compound & space group & system & functional & volume [Å³/atom] & experiment \\
\hline
NbSeSH & #160 & uniaxial strain ∥ [11-20]: -3% & r2SCAN+D3(BJ) & 15.5 & - \\
Ti4CoNiAl5 & #6 & -3% biaxial strain parallel to (010) & HSE06 & 14.7 & - \\
MnFe6Pd & #25 & - & r2SCAN & 12.6 & - \\
Sn3Ge3Se5Te & #99 & +0.8% biaxial strain parallel to (001) & PET-OMat-S (machine-learned potential) & 27.0 & - \\
LaFe4Al8 & #139 & - & SevenNet-l3i5 (machine-learned potential) & 15.1 & - \\
CoAl2 & #70 & - & PBEsol & 13.5 & - \\
CF5NS2 & P-1 & -1% biaxial strain in the (100) plane & HSE06+D3 & 15.3 & unstrained CF5NS2 (P-1): volume = 15.72 Å³/atom (diffraction) \\
C2H5N3O3 & Cc & at 4 GPa & r2SCAN+D3(BJ) & 7.1 & C2H5N3O3 (Cc) at ambient pressure: volume = 8.42 Å³/atom (77 K, diffraction) \\